Relaxed structures from a DFT study of interstitial Ru in BN (F-43m)

They can include metastable forms and reference structures, such as a clean host or a free molecule. Learned potentials proposed many of the starting structures, and made any amorphous part.

A periodic cell (B64N64Ru, charge +4), relaxed in r2SCAN with forces of up to 0.52 eV/Å left:
129
Lattice="-7.2194 0 7.2194 0 7.2194 7.2194 -7.2194 7.2194 0" pbc="T T T"
B -3.546 3.572 0.077
B -0.04 1.748 1.768
B -3.603 1.798 1.808
B -5.404 3.616 1.817
B -1.808 3.577 1.812
B -7.216 5.414 1.813
B -3.595 5.419 1.838
B -5.427 7.201 1.806
N -2.709 2.693 2.709
N -4.503 4.512 2.713
N -6.317 6.308 2.709
N -8.138 8.092 2.7
B -0.117 3.515 3.522
B -5.496 8.914 3.529
B -3.585 0.043 3.59
B -5.411 1.819 3.616
B -1.821 1.784 3.591
B -7.21 3.616 3.624
B -3.61 3.605 3.615
B -5.411 5.407 3.617
B -1.818 5.411 3.62
B -8.974 5.451 3.641
B -7.222 7.201 3.599
B -3.609 7.205 3.621
N -4.507 2.703 4.519
N -6.313 4.512 4.524
N -2.706 4.507 4.513
N -8.09 6.345 4.536
N -4.511 6.315 4.515
N -9.906 8.133 4.534
N -6.332 8.099 4.502
N -8.148 9.897 4.5
B -5.719 10.538 5.225
B -5.434 0.043 5.448
B -7.218 1.797 5.427
B -5.411 3.604 5.417
B -1.819 3.61 5.415
B -7.189 5.418 5.433
B -3.61 5.409 5.416
B -0.051 5.431 5.437
B -5.406 7.205 5.417
B -1.81 7.21 5.427
B -8.964 7.273 5.43
B -10.824 9.036 5.423
B -7.257 8.983 5.394
B -3.585 8.979 5.443
B -8.95 3.572 5.483
B -10.375 5.392 5.874
N -6.317 2.693 6.318
N -4.513 4.507 6.32
N -6.304 6.323 6.329
N -2.71 6.311 6.317
N -11.713 8.135 6.342
N -4.51 8.124 6.316
N -8.093 8.153 6.338
N -9.92 9.932 6.325
N -6.329 9.919 6.331
N -8.123 11.728 6.317
N -8.073 4.509 6.369
N -9.787 6.478 6.458
B -5.435 1.784 7.208
B -7.215 3.577 7.22
B -3.612 3.609 7.208
B -5.407 5.411 7.209
B -1.809 5.415 7.218
B -7.187 7.236 7.23
B -3.603 7.212 7.218
B -5.389 9.019 7.234
B -1.801 8.989 7.229
B -9.011 9.054 7.234
B -7.224 10.855 7.237
B -7.229 14.419 7.22
B -8.923 5.411 7.323
B -12.605 5.451 7.274
B -10.816 7.275 7.284
N -8.131 2.68 8.114
N -6.336 4.494 8.104
N -4.513 6.317 8.119
N -13.546 8.092 8.108
N -6.3 8.14 8.128
N -2.712 8.103 8.125
N -11.745 9.898 8.098
N -4.501 9.926 8.129
N -8.111 9.951 8.134
N -9.928 11.729 8.121
N -6.298 11.738 8.121
N -8.125 13.519 8.121
N -9.876 4.51 8.171
N -11.71 6.346 8.156
N -8.087 6.344 8.158
N -9.907 8.152 8.152
B -5.503 3.515 8.911
B -7.261 5.389 8.985
B -3.593 5.429 8.976
B -5.396 7.241 9.005
B -10.849 8.984 8.991
B -7.207 9.045 9.039
B -9.01 10.855 9.022
B -9.028 14.418 9.02
B -9.015 7.237 9.059
N -11.805 11.679 9.785
N -8.143 4.494 9.909
N -9.916 6.323 9.942
N -6.35 6.346 9.896
N -11.742 8.099 9.914
N -8.116 8.139 9.945
N -4.514 8.132 9.921
N -13.583 9.873 9.881
N -9.918 9.916 9.915
N -6.311 9.937 9.935
N -8.126 11.736 9.949
N -9.943 13.509 9.951
B -5.75 5.232 10.493
B -11.019 10.543 10.53
B -7.241 7.241 10.851
B -9.012 9.018 10.858
N -8.124 6.316 11.733
N -9.929 8.123 11.736
N -6.322 8.13 11.733
N -11.796 9.829 11.67
N -8.116 9.925 11.746
N -13.676 11.672 11.659
Ru -11.646 11.906 11.821
N -11.679 13.761 11.79
N -9.722 11.878 11.968
N -8.123 8.104 13.534
N -9.922 9.914 13.543
N -13.514 13.51 13.525
N -11.5 11.879 13.746

A periodic cell (B64N64Ru), relaxed in r2SCAN with forces of up to 0.31 eV/Å left:
129
Lattice="-7.2194 0 7.2194 0 7.2194 7.2194 -7.2194 7.2194 0" pbc="T T T"
B -0.01 0.015 0.005
B -1.805 1.804 0.016
B -5.492 5.437 0.06
B -1.802 0.026 1.796
B -1.814 3.61 1.813
B -7.231 5.42 1.818
B -3.611 5.398 1.803
N -2.715 2.714 2.7
N -4.518 4.507 2.7
N -6.316 6.322 2.705
N -8.116 8.136 2.706
B -3.589 0.064 3.577
B -1.82 1.812 3.602
B -7.207 3.603 3.605
B -3.615 3.609 3.599
B -8.974 5.433 3.564
B -5.41 5.41 3.6
B -1.811 5.407 3.614
B -7.21 7.229 3.604
B -3.601 7.203 3.609
B -7.251 10.808 3.644
N -4.517 2.707 4.506
N -6.31 4.511 4.504
N -2.717 4.51 4.515
N -8.108 6.324 4.499
N -4.514 6.318 4.508
N -9.924 8.135 4.5
N -6.314 8.125 4.511
N -8.156 9.903 4.519
B -7.208 1.798 5.42
B -3.619 1.801 5.407
B -5.412 3.607 5.412
B -1.83 3.605 5.424
B -7.198 5.414 5.409
B -3.613 5.419 5.414
B -9.021 7.231 5.396
B -5.41 7.228 5.417
B -1.8 7.21 5.425
B -7.262 8.983 5.421
B -8.924 3.538 5.455
B -0.067 5.438 5.458
B -3.577 8.975 5.455
B -10.253 5.076 5.768
B -5.789 10.861 5.76
N -6.306 2.702 6.32
N -8.063 4.502 6.328
N -4.515 4.516 6.314
N -6.317 6.325 6.307
N -2.712 6.321 6.318
N -9.856 6.353 6.328
N -11.737 8.11 6.303
N -8.145 8.104 6.309
N -4.513 8.123 6.325
N -9.945 9.921 6.319
N -6.429 9.807 6.4
N -8.174 11.733 6.355
B -10.596 3.926 6.911
B -7.201 3.606 7.226
B -3.618 3.612 7.22
B -5.417 5.43 7.205
B -1.822 5.426 7.231
B -10.842 7.196 7.201
B -7.228 7.216 7.217
B -3.609 7.243 7.209
B -12.631 9.02 7.219
B -9.048 9.008 7.213
B -8.98 5.42 7.266
B -5.415 9.02 7.273
B -7.295 10.822 7.289
N -8.112 2.713 8.13
N -6.33 4.523 8.105
N -11.741 6.309 8.116
N -8.113 6.324 8.124
N -4.511 6.358 8.083
N -13.533 8.129 8.125
N -9.943 8.103 8.106
N -6.35 8.115 8.114
N -2.709 8.135 8.118
N -11.733 9.933 8.126
N -8.161 9.911 8.138
N -9.929 11.739 8.116
N -8.129 13.55 8.126
N -9.891 4.54 8.153
N -4.586 9.872 8.174
N -6.38 11.736 8.166
B -5.432 3.648 9.004
B -7.248 5.414 9.008
B -3.581 5.463 8.966
B -12.632 7.215 9.019
B -9.038 7.208 9.02
B -5.421 7.287 8.967
B -14.431 9.037 9.033
B -10.839 8.995 9
B -7.232 9.021 9.032
B -3.646 9.065 8.993
B -9.02 10.835 9.013
B -5.415 10.798 9.012
N -11.808 11.907 9.75
N -8.118 4.511 9.939
N -9.929 6.309 9.925
N -6.42 6.382 9.859
N -11.727 8.101 9.91
N -8.135 8.111 9.922
N -4.512 8.153 9.899
N -9.878 9.879 9.872
N -6.34 9.924 9.934
N -13.514 9.953 9.95
N -8.114 11.732 9.913
N -9.914 13.554 9.914
B -5.327 5.782 10.486
B -7.252 7.238 10.834
B -12.613 9.003 10.818
B -8.981 8.972 10.837
B -5.425 9.034 10.818
B -10.572 10.538 10.917
N -11.84 13.742 11.554
N -8.136 6.319 11.734
N -9.9 8.088 11.736
N -6.347 8.142 11.726
N -11.595 9.768 11.673
N -8.082 9.898 11.726
N -9.73 11.668 11.677
Ru -11.755 11.799 11.765
N -13.726 11.627 11.912
B -5.447 7.249 12.604
N -8.119 8.124 13.542
N -9.881 9.89 13.518
N -13.563 13.553 13.538
N -12.03 11.617 13.721

A periodic cell (B64N64Ru, charge -2), relaxed in r2SCAN with forces of up to 0.84 eV/Å left:
129
Lattice="-7.2194 0 7.2194 0 7.2194 7.2194 -7.2194 7.2194 0" pbc="T T T"
B -0.156 0.163 0.156
B -5.707 5.603 0.278
B -1.848 0.024 1.848
B -3.621 1.839 1.789
B -3.626 5.422 1.802
B -5.427 7.241 1.827
B -7.275 5.421 1.854
N -2.707 2.732 2.705
N -4.518 4.519 2.709
N -6.335 6.329 2.727
N -8.129 8.149 2.722
B -3.54 0.041 3.54
B -5.412 1.829 3.585
B -1.788 1.839 3.622
B -3.608 3.624 3.608
B -5.42 5.421 3.609
B -1.8 5.421 3.627
B -7.227 7.234 3.617
N -4.506 2.723 4.503
N -6.317 4.512 4.509
N -2.71 4.518 4.517
N -8.121 6.32 4.509
N -4.511 6.318 4.51
N -6.313 8.122 4.506
N -9.892 8.159 4.499
N -8.113 9.942 4.515
B -5.226 0.132 5.225
B -7.207 1.799 5.418
B -3.584 1.829 5.412
B -5.411 3.61 5.412
B -10.698 5.356 5.39
B -7.22 5.415 5.412
B -3.609 5.42 5.42
B -9.02 7.227 5.411
B -5.412 7.225 5.412
B -1.825 7.24 5.428
B -7.212 9.035 5.412
B -9.025 10.833 5.43
B -0.273 5.6 5.707
N -6.313 2.71 6.312
N -8.115 4.508 6.309
N -4.511 4.512 6.316
N -9.906 6.307 6.312
N -6.313 6.317 6.312
N -2.728 6.328 6.333
N -8.116 8.121 6.311
N -4.508 8.122 6.312
N -11.698 8.159 6.295
N -9.92 9.928 6.314
N -6.301 9.912 6.299
N -8.221 11.704 6.384
B -9.032 1.828 7.216
B -5.417 1.799 7.208
B -7.219 3.61 7.22
B -9.023 5.413 7.22
B -5.411 5.415 7.221
B -10.866 7.186 7.196
B -7.217 7.221 7.217
B -3.616 7.233 7.228
B -9.022 9.015 7.217
B -5.412 9.036 7.212
B -10.824 10.82 7.219
B -7.211 10.844 7.213
B -9.071 12.64 7.275
N -8.128 2.728 8.125
N -9.928 4.521 8.117
N -6.31 4.508 8.114
N -8.115 6.313 8.113
N -4.511 6.32 8.119
N -9.925 8.101 8.107
N -6.312 8.121 8.114
N -2.723 8.149 8.128
N -11.721 9.909 8.101
N -8.118 9.908 8.118
N -4.517 9.943 8.111
N -9.941 11.72 8.132
N -11.762 6.347 8.184
N -13.554 8.18 8.16
N -6.386 11.705 8.222
N -8.24 13.578 8.238
B -7.217 1.828 9.032
B -9.027 3.636 9.026
B -7.22 5.413 9.023
B -9.02 7.208 9.021
B -5.41 7.228 9.02
B -10.818 9 9.006
B -7.216 9.015 9.022
B -12.619 10.802 9.004
B -9.018 10.813 9.018
B -5.43 10.835 9.027
B -10.81 12.63 9.015
N -8.119 4.521 9.924
N -9.923 6.31 9.923
N -6.313 6.308 9.904
N -11.722 8.107 9.915
N -8.108 8.101 9.924
N -4.501 8.159 9.89
N -13.532 9.885 9.876
N -9.9 9.895 9.9
N -6.315 9.928 9.919
N -11.67 11.704 9.857
N -8.134 11.72 9.94
N -9.911 13.549 9.91
B -5.388 5.36 10.701
B -10.819 7.211 10.821
B -12.614 8.996 10.792
B -9.005 9 10.82
B -14.408 10.807 10.801
B -10.792 10.792 10.793
B -7.218 10.82 10.825
B -9.013 12.63 10.811
B -7.195 7.187 10.866
N -13.352 11.467 11.467
N -11.558 13.624 11.551
N -9.916 8.107 11.722
N -6.297 8.16 11.697
N -11.657 9.811 11.655
N -8.102 9.909 11.72
N -9.857 11.703 11.668
N -8.182 6.345 11.759
B -12.539 10.668 12.538
B -10.792 8.995 12.615
B -9.002 10.803 12.62
Ru -12.831 12.752 12.838
N -11.468 11.462 13.345
N -9.876 9.884 13.531
N -8.162 8.179 13.554
N -13.966 13.596 13.967
B -10.8 10.806 14.408

A periodic cell (B64N64Ru, charge -1, net moment 1 μB), relaxed in r2SCAN with forces of up to 0.70 eV/Å left:
129
Lattice="-7.2194 0 7.2194 0 7.2194 7.2194 -7.2194 7.2194 0" pbc="T T T"
B -0.17 0.175 0.174
B -5.763 5.574 0.346
B -3.619 1.842 1.787
B -3.627 5.414 1.8
B -5.434 7.244 1.829
B -1.854 0.03 1.853
N -2.706 2.733 2.705
N -4.52 4.517 2.708
N -6.34 6.327 2.728
N -8.13 8.153 2.726
B -3.546 0.043 3.531
B -5.413 1.837 3.574
B -1.79 1.84 3.62
B -3.606 3.626 3.608
B -5.421 5.419 3.611
B -1.798 5.42 3.628
B -7.229 7.236 3.619
N -4.507 2.723 4.5
N -6.319 4.51 4.508
N -2.706 4.52 4.517
N -8.122 6.319 4.507
N -4.511 6.317 4.509
N -6.312 8.123 4.506
N -9.899 8.153 4.496
N -8.108 9.948 4.517
B -5.252 0.168 5.18
B -7.212 1.804 5.418
B -3.586 1.828 5.405
B -5.412 3.612 5.41
B -10.661 5.325 5.364
B -7.219 5.414 5.41
B -3.608 5.42 5.419
B -9.019 7.226 5.404
B -5.411 7.224 5.411
B -1.822 7.243 5.43
B -7.21 9.035 5.411
B -9.024 10.835 5.427
B -0.24 5.608 5.705
N -6.314 2.709 6.31
N -8.115 4.505 6.307
N -4.51 4.512 6.313
N -9.91 6.299 6.3
N -6.313 6.316 6.309
N -2.721 6.328 6.332
N -11.709 8.148 6.282
N -8.117 8.12 6.307
N -4.505 8.122 6.31
N -9.921 9.927 6.31
N -6.296 9.921 6.296
N -8.196 11.708 6.372
B -9.031 1.829 7.221
B -5.424 1.8 7.207
B -7.218 3.611 7.22
B -9.019 5.408 7.218
B -5.411 5.415 7.217
B -10.863 7.188 7.192
B -7.216 7.219 7.212
B -3.615 7.234 7.226
B -9.026 9.009 7.211
B -5.409 9.034 7.209
B -10.826 10.819 7.214
B -7.219 10.829 7.222
B -1.852 5.424 7.277
N -8.126 2.731 8.13
N -9.927 4.52 8.115
N -6.309 4.508 8.112
N -8.115 6.31 8.11
N -4.508 6.32 8.116
N -9.933 8.092 8.099
N -6.312 8.12 8.109
N -2.724 8.151 8.128
N -11.724 9.906 8.098
N -8.124 9.9 8.112
N -4.518 9.946 8.107
N -9.937 11.718 8.125
N -11.776 6.338 8.173
N -13.559 8.188 8.169
N -6.41 11.68 8.247
N -8.252 13.58 8.247
B -7.219 1.841 9.046
B -9.024 3.635 9.029
B -7.217 5.413 9.019
B -9.023 7.202 9.015
B -5.407 7.229 9.013
B -10.823 8.996 9.001
B -7.218 9.01 9.017
B -12.618 10.805 8.999
B -9.021 10.808 9.015
B -5.431 10.826 9.035
B -10.809 12.63 9.007
B -7.292 12.637 9.089
N -8.113 4.524 9.931
N -9.923 6.307 9.922
N -6.309 6.306 9.906
N -11.725 8.105 9.914
N -8.112 8.096 9.917
N -4.502 8.16 9.886
N -13.527 9.907 9.898
N -9.902 9.888 9.894
N -6.318 9.924 9.917
N -11.669 11.701 9.853
N -8.142 11.716 9.942
N -9.916 13.549 9.911
B -5.371 5.358 10.695
B -10.821 7.208 10.82
B -7.2 7.197 10.849
B -12.614 8.994 10.796
B -9.006 8.996 10.816
B -14.406 10.825 10.817
B -10.788 10.784 10.784
B -7.22 10.818 10.826
B -9.011 12.629 10.807
N -13.341 11.525 11.515
N -11.581 13.607 11.533
N -9.912 8.102 11.721
N -6.309 8.17 11.68
N -11.658 9.813 11.655
N -8.103 9.905 11.718
N -9.847 11.693 11.657
N -8.157 6.342 11.766
B -12.528 10.676 12.531
B -10.791 8.991 12.615
B -8.994 10.795 12.619
Ru -12.766 12.812 12.926
N -11.456 11.467 13.333
N -9.875 9.883 13.531
N -8.16 8.178 13.556
N -13.981 13.585 14.01
B -10.793 10.8 14.412

A periodic cell (B64N64Ru, charge +1, net moment 1 μB), relaxed in r2SCAN with forces of up to 0.72 eV/Å left:
129
Lattice="-7.2194 0 7.2194 0 7.2194 7.2194 -7.2194 7.2194 0" pbc="T T T"
B -1.785 1.791 0.023
B -3.594 3.574 0.052
B -5.449 5.449 0.056
B -3.603 1.82 1.8
B -5.419 3.612 1.815
B -1.796 3.604 1.826
B -7.223 5.425 1.816
B -3.611 5.409 1.817
B -9.008 7.231 1.804
B -5.413 7.218 1.807
N -2.704 2.709 2.711
N -4.516 4.512 2.709
N -6.316 6.321 2.711
N -8.112 8.13 2.709
B -3.588 0.059 3.568
B -5.421 1.822 3.598
B -7.212 3.609 3.612
B -3.61 3.61 3.612
B -8.986 5.423 3.588
B -5.415 5.416 3.612
B -1.806 5.411 3.614
B -7.213 7.227 3.61
B -3.602 7.205 3.608
B -9.03 9.02 3.613
B -7.25 10.804 3.642
N -4.516 2.709 4.506
N -6.317 4.512 4.51
N -2.71 4.513 4.513
N -8.119 6.319 4.507
N -4.511 6.318 4.51
N -9.929 8.125 4.503
N -6.311 8.128 4.511
N -8.15 9.902 4.519
B -7.208 1.8 5.421
B -3.618 1.802 5.409
B -5.414 3.609 5.415
B -1.826 3.605 5.424
B -7.213 5.413 5.413
B -3.61 5.417 5.414
B -0.058 5.44 5.449
B -9.03 7.222 5.402
B -5.414 7.223 5.411
B -1.793 7.208 5.422
B -7.249 8.995 5.414
B -8.947 3.555 5.474
B -3.578 8.965 5.45
B -5.744 10.912 5.731
B -10.488 5.16 5.788
N -6.31 2.704 6.318
N -8.093 4.499 6.33
N -4.515 4.518 6.312
N -6.323 6.324 6.303
N -2.706 6.321 6.315
N -11.738 8.113 6.299
N -8.141 8.11 6.309
N -4.51 8.121 6.319
N -9.942 9.924 6.316
N -8.164 11.738 6.349
N -9.891 6.341 6.354
N -6.381 9.85 6.393
B -5.415 1.804 7.218
B -7.21 3.606 7.223
B -3.618 3.614 7.217
B -9.007 5.397 7.246
B -5.422 5.429 7.197
B -1.817 5.423 7.229
B -14.433 7.23 7.227
B -10.845 7.221 7.218
B -7.235 7.216 7.205
B -3.602 7.236 7.204
B -9.044 9.019 7.211
B -5.415 9.009 7.237
B -7.278 10.833 7.273
N -8.108 2.707 8.134
N -6.344 4.523 8.09
N -11.737 6.322 8.131
N -8.136 6.315 8.112
N -4.509 6.366 8.069
N -13.53 8.127 8.128
N -9.941 8.115 8.108
N -6.336 8.137 8.1
N -2.697 8.125 8.123
N -11.735 9.937 8.121
N -8.146 9.925 8.128
N -4.513 9.914 8.136
N -9.928 11.741 8.113
N -6.342 11.737 8.147
N -8.118 13.543 8.123
N -9.918 4.501 8.152
B -5.419 7.297 8.947
B -5.444 3.652 8.986
B -7.26 5.416 8.992
B -3.584 5.462 8.958
B -9.041 7.212 9.015
B -14.424 9.033 9.037
B -10.842 9.002 8.998
B -7.231 9.033 9.022
B -9.015 10.842 9.008
N -11.847 11.934 9.711
N -6.439 6.405 9.833
N -8.117 4.511 9.937
N -9.926 6.311 9.924
N -11.726 8.101 9.907
N -8.134 8.123 9.914
N -4.51 8.169 9.88
N -9.87 9.883 9.864
N -6.326 9.932 9.92
N -13.511 9.952 9.949
N -8.115 11.733 9.919
N -9.915 13.545 9.916
B -5.351 5.806 10.437
B -7.257 7.25 10.825
B -12.606 8.996 10.811
B -8.976 8.971 10.838
B -10.537 10.499 10.935
N -11.853 13.733 11.519
N -8.129 6.323 11.732
N -9.895 8.086 11.737
N -6.346 8.148 11.718
N -11.582 9.755 11.661
N -8.095 9.901 11.74
N -9.762 11.655 11.73
Ru -11.768 11.777 11.661
N -13.725 11.634 11.897
B -5.442 7.25 12.591
N -8.111 8.118 13.543
N -13.536 13.545 13.528
N -9.91 9.897 13.558
N -11.801 11.686 13.705

A periodic cell (B64N64Ru, charge +3, net moment 1 μB), relaxed in r2SCAN with forces of up to 0.39 eV/Å left:
129
Lattice="-7.2194 0 7.2194 0 7.2194 7.2194 -7.2194 7.2194 0" pbc="T T T"
B -3.554 3.581 0.07
B -3.605 1.799 1.808
B -0.038 1.752 1.77
B -5.404 3.614 1.817
B -1.81 3.583 1.812
B -7.216 5.412 1.813
B -3.596 5.418 1.834
B -5.425 7.201 1.806
N -2.71 2.694 2.708
N -4.503 4.512 2.713
N -6.318 6.306 2.708
N -8.137 8.095 2.7
B -0.109 3.525 3.53
B -5.493 8.915 3.533
B -3.581 0.047 3.603
B -5.411 1.815 3.616
B -1.82 1.787 3.599
B -7.211 3.614 3.624
B -3.61 3.604 3.615
B -5.412 5.407 3.616
B -1.817 5.41 3.619
B -7.222 7.202 3.602
B -3.61 7.204 3.619
B -8.977 5.453 3.653
N -4.508 2.704 4.518
N -6.313 4.512 4.522
N -2.706 4.508 4.514
N -8.087 6.348 4.532
N -4.511 6.313 4.515
N -9.904 8.138 4.526
N -6.332 8.098 4.501
N -8.146 9.901 4.499
B -5.718 10.534 5.238
B -5.424 0.045 5.447
B -7.22 1.799 5.424
B -5.413 3.604 5.417
B -1.818 3.609 5.417
B -7.193 5.418 5.432
B -3.61 5.409 5.418
B -0.047 5.43 5.437
B -5.408 7.204 5.418
B -1.807 7.212 5.427
B -8.967 7.277 5.433
B -10.823 9.035 5.424
B -7.257 8.984 5.399
B -3.586 8.975 5.442
B -8.958 3.582 5.475
B -10.402 5.408 5.847
N -6.317 2.694 6.316
N -4.512 4.507 6.32
N -6.304 6.322 6.328
N -2.708 6.311 6.318
N -11.72 8.138 6.341
N -4.509 8.118 6.318
N -8.093 8.151 6.335
N -9.921 9.932 6.324
N -6.334 9.91 6.335
N -8.124 11.73 6.319
N -8.076 4.508 6.365
N -9.798 6.476 6.448
B -5.428 1.787 7.208
B -7.216 3.583 7.218
B -3.611 3.609 7.21
B -5.409 5.41 7.211
B -1.807 5.415 7.221
B -7.191 7.235 7.231
B -3.602 7.212 7.221
B -5.387 9.016 7.238
B -1.802 8.993 7.226
B -9.011 9.053 7.236
B -7.223 10.856 7.24
B -7.224 14.418 7.22
B -8.935 5.417 7.312
B -12.594 5.452 7.27
B -10.815 7.276 7.28
N -8.131 2.682 8.114
N -6.335 4.494 8.102
N -4.511 6.317 8.119
N -13.545 8.095 8.108
N -6.301 8.136 8.128
N -2.709 8.104 8.125
N -11.745 9.901 8.099
N -8.111 9.948 8.134
N -4.5 9.925 8.128
N -9.927 11.729 8.121
N -6.296 11.736 8.12
N -8.124 13.52 8.122
N -9.88 4.507 8.169
N -11.714 6.348 8.158
N -8.092 6.338 8.154
N -9.91 8.151 8.152
B -5.496 3.525 8.919
B -7.259 5.393 8.988
B -3.592 5.429 8.98
B -5.393 7.243 9.009
B -10.847 8.984 8.99
B -7.206 9.044 9.041
B -9.007 10.855 9.023
B -9.028 14.418 9.024
B -9.015 7.235 9.057
N -11.8 11.677 9.781
N -8.142 4.494 9.909
N -9.917 6.322 9.94
N -6.354 6.345 9.891
N -11.743 8.098 9.912
N -8.117 8.136 9.944
N -4.51 8.131 9.922
N -13.581 9.876 9.882
N -9.912 9.909 9.911
N -6.31 9.936 9.935
N -8.126 11.736 9.95
N -9.943 13.51 9.951
B -5.727 5.262 10.518
B -11.003 10.54 10.535
B -7.238 7.243 10.855
B -9.009 9.015 10.861
N -8.126 6.317 11.735
N -9.927 8.118 11.736
N -6.323 8.131 11.736
N -11.793 9.803 11.672
N -8.117 9.926 11.745
N -13.683 11.674 11.665
Ru -11.66 11.843 11.811
N -11.686 13.756 11.78
N -9.725 11.882 11.964
N -8.12 8.104 13.536
N -9.924 9.915 13.541
N -13.513 13.511 13.523
N -11.502 11.88 13.741

A periodic cell (B64N64Ru), relaxed in r2SCAN with forces of up to 0.62 eV/Å left:
129
Lattice="-7.2194 0 7.2194 0 7.2194 7.2194 -7.2194 7.2194 0" pbc="T T T"
B -5.414 5.396 0.042
B -1.85 1.819 0.051
B -7.267 7.215 0.079
B -3.572 1.824 1.767
B -5.413 3.642 1.781
B -1.808 3.62 1.82
B -7.215 5.407 1.819
B -3.608 5.42 1.815
B -9.011 7.214 1.806
B -5.413 7.225 1.825
B -7.227 9.039 1.831
N -2.701 2.716 2.71
N -4.508 4.521 2.709
N -6.316 6.317 2.716
N -8.122 8.124 2.718
B -5.31 1.992 3.414
B -7.208 3.607 3.622
B -3.593 3.631 3.616
B -8.994 5.386 3.612
B -5.411 5.418 3.616
B -1.819 5.405 3.616
B -10.696 7.126 3.595
B -7.218 7.22 3.618
B -3.605 7.223 3.617
B -9.023 9.027 3.616
N -4.498 2.735 4.499
N -6.314 4.515 4.516
N -2.704 4.515 4.514
N -8.116 6.312 4.515
N -4.507 6.319 4.516
N -9.922 8.106 4.511
N -6.313 8.124 4.515
N -8.118 9.93 4.513
B -9.02 3.612 5.421
B -5.423 3.626 5.429
B -10.788 5.381 5.417
B -7.22 5.415 5.422
B -3.603 5.415 5.417
B -9.022 7.212 5.423
B -5.41 7.221 5.416
B -1.815 7.235 5.428
B -10.836 9.011 5.423
B -7.216 9.028 5.413
B -9.019 10.831 5.416
B -7.379 1.972 5.64
B -12.808 7.401 5.934
N -8.126 4.525 6.329
N -4.501 4.512 6.314
N -9.924 6.319 6.324
N -6.312 6.316 6.314
N -2.701 6.313 6.314
N -8.12 8.123 6.31
N -4.505 8.124 6.315
N -9.922 9.926 6.31
N -6.311 9.931 6.31
N -8.114 11.733 6.31
N -6.328 2.823 6.421
N -11.668 8.172 6.467
B -10.831 3.626 7.219
B -9.033 5.423 7.219
B -5.408 5.405 7.21
B -7.226 7.218 7.206
B -3.594 7.219 7.21
B -9.021 9.024 7.215
B -5.407 9.037 7.206
B -10.818 10.827 7.219
B -7.213 10.832 7.215
B -9.016 12.63 7.219
B -7.226 3.662 7.271
B -10.804 7.225 7.262
B -12.622 9.079 7.297
N -9.929 4.521 8.128
N -6.314 4.519 8.129
N -11.726 6.317 8.146
N -8.132 6.316 8.105
N -4.488 6.299 8.086
N -9.916 8.124 8.129
N -6.318 8.129 8.092
N -2.707 8.126 8.129
N -8.116 9.928 8.107
N -4.504 9.943 8.106
N -9.908 11.72 8.11
N -6.313 11.727 8.129
N -8.134 2.726 8.15
N -13.546 8.14 8.162
N -11.715 9.946 8.152
N -8.135 13.527 8.152
B -5.403 7.213 8.906
B -7.231 5.383 8.986
B -9.049 7.224 9
B -10.815 9.026 9.039
B -7.219 9.03 9.008
B -12.622 10.822 9.025
B -9.009 10.819 9.024
B -10.801 12.612 9.004
N -6.322 6.244 9.784
N -4.431 8.13 9.786
N -8.125 4.513 9.929
N -9.929 6.32 9.929
N -11.725 8.127 9.937
N -8.17 8.131 9.872
N -13.532 9.934 9.938
N -9.904 9.917 9.932
N -6.32 9.982 9.872
N -11.696 11.674 9.883
N -8.105 11.715 9.931
N -9.863 13.507 9.883
B -7.4 7.121 10.632
B -12.628 9.029 10.838
B -9.014 9.02 10.842
B -14.435 10.835 10.835
B -10.794 10.806 10.832
B -12.534 12.506 10.816
Ru -5.662 7.473 11.256
N -11.501 13.31 11.59
N -8.142 6.31 11.718
N -9.923 8.127 11.737
N -11.72 9.928 11.734
N -13.514 11.733 11.731
N -9.876 11.688 11.741
N -8.121 9.933 11.755
N -6.46 8.271 12.522
B -10.823 9.031 12.642
B -12.621 10.832 12.643
B -14.419 12.649 12.643
N -9.934 9.938 13.549
N -11.727 11.735 13.543
N -8.23 8.139 13.641
N -13.579 13.481 13.687
